DFT results

Q: What does DFT (LDA) give for SnZrTe$_4$ [#10]?
A: The cell volume per atom is 29.7 A^3/atom.

Task: estimate the PBE+D3(BJ) result for Sn$_5$S$_3$Se$_7$ [#8] (+0.8% biaxial strain parallel to (010)).
Answer: cell volume per atom 25.1 A^3/atom

Q: What does PET-OMat-S+D3(BJ) (machine-learned potential) give for NiK$_2$As$_2$ [#63] (-2.4% biaxial strain parallel to (100))?
A: The cell volume per atom is 24.3 A^3/atom.
As measured, unstrained NiK2As2 (Cmcm) has a volume of 26.32 Å³/atom (diffraction).

Task: estimate the DFT (PBE) result for ScAlN2 [P3m1] (+2.4% uniaxial strain along [11-20]).
Answer: cell volume per atom 12.7 A^3/atom